Compound & Symmetry & System & lab value & Theory & Remark & Result \\
\hline
rutile HfO$_{2}$ & - & - & HfO2 (P21/c): shear modulus = 109.2 GPa (powder, sonic resonance at room temperature); HfO2 (monoclinic, P21/c): Young's modulus = 240 GPa (298 K); HfO2 (phase not stated): Poisson's ratio = 0.25 (bulk value) & PBEsol & - & shear modulus (Hill average) 106.6 GPa; Young's modulus (Hill average) 276.9 GPa; energy relative to the fluorite structure -13.00 meV/atom; Poisson's ratio (Hill average) 0.298 \\
scandium gallium aluminum oxide ScGa$_{2}$AlO$_{6}$ & R3, rhombohedral & uniaxially strained by +2.4% along [0001] & - & PBE & - & mean electron mass 0.38 electron masses \\
ordered Mg$_{0.25}$Hg$_{0.25}$Zn$_{0.5}$ & Fm$\bar{3}$m, cubic & at the lattice parameters of MgAuZn$_{2}$ & - & PBE & - & density of states within about 0.2 eV of the Fermi level 0.285 states/eV per atom; mean Fermi velocity 11.92 10⁵ m/s \\
ordered InP$_{0.5}$As$_{0.5}$ & Pm, monoclinic & biaxial ε$_{∥}$ = +0.5%, (001) plane & - & SevenNet-l3i5 (machine-learned potential) & - & energy relative to the unstrained cell 0.461 meV/atom; mean in-plane stress, positive in tension 0.521 GPa \\
Co-Cu compound CoCu & P$\bar{6}$m2, hexagonal & - & - & PW91 & - & density of states within about 0.2 eV of the Fermi level 0.974 states/eV per atom; mean Fermi velocity 3.302 10⁵ m/s; spin polarisation near the Fermi level -65.28 %; largest spin moment on one atom 1.695 μB \\
TaNbAsP & Cm & -2.25% biaxial strain in the (010) plane & - & PBE & - & longest distance from As to its first shell of neighbours 2.616 Å; strain normal to the (010) plane 2.171 % \\
cinnabar-type CdTe & P3$_{1}$21, trigonal & biaxial ε$_{∥}$ = +3%, (10$\bar{1}$0) plane & - & bond-order (force field) & - & energy relative to the unstrained cell 10.10 meV/atom; mean in-plane stress, positive in tension 1.736 GPa \\
scandium lead niobium oxide ScPb$_{2}$NbO$_{6}$ & Pmm2, orthorhombic & - & - & PBE & doubtful & hole mass (harmonic mean over directions) 0.615 m_e \\
Ti-Zn compound TiZn$_{2}$ & P6$_{3}$/mmc, hexagonal & at the lattice parameters of TiMn$_{2}$ & - & LDA & - & net moment 0.27 μB per atom \\
ordered Sn$_{0.5}$Ge$_{0.5}$Se$_{2}$ & P2$_{1}$/c, monoclinic & uniaxially strained by +1.6% along [010] & - & PBEsol & - & calculated band gap 0.00 eV \\
rock-salt TlBr & - & uniaxially strained by +2.4% along [001] & unstrained TlBr (Pm-3m): zone-centre TO phonon = 43 cm⁻¹ (infrared reflectivity oscillator fit) & PBEsol & without LO-TO splitting & top optical phonon 60 cm⁻¹ \\
Sb$_{2}$InP$_{3}$ & P$\bar{6}$m2, hexagonal & - & - & MACE-MPA-0 (machine-learned potential) & without LO-TO splitting & top optical phonon 222 cm⁻¹ \\
thortveitite-type In2Ge2O7 & C2/m & +1% uniaxial strain along [001] & unstrained In2Ge2O7 (C2/m): volume = 12.54 Å³/atom (diffraction) & PBEsol & - & volume 13.1 Å³ per atom \\
LuNiC2 & Amm2 & - & - & PBEsol & - & volume 11.2 Å³ per atom \\
CdHgS2 & Cm & -1% uniaxial strain along [100] & - & r2SCAN & - & hole mass (harmonic mean over directions) 0.235 m_e; energy relative to the unstrained cell 0.407 meV/atom; uniaxial stress, positive in tension -0.450 GPa \\
cobalt nickel silicide Co$_{2}$NiSi$_{6}$ & P$\bar{3}$m1, trigonal & +5.4% [1$\bar{1}$00]/[11$\bar{2}$0] shear strain & - & PBE & - & density of states within about 0.2 eV of the Fermi level 0.241 states/eV per atom; energy relative to the unstrained cell 9.034 meV/atom; shear stress 4.187 GPa \\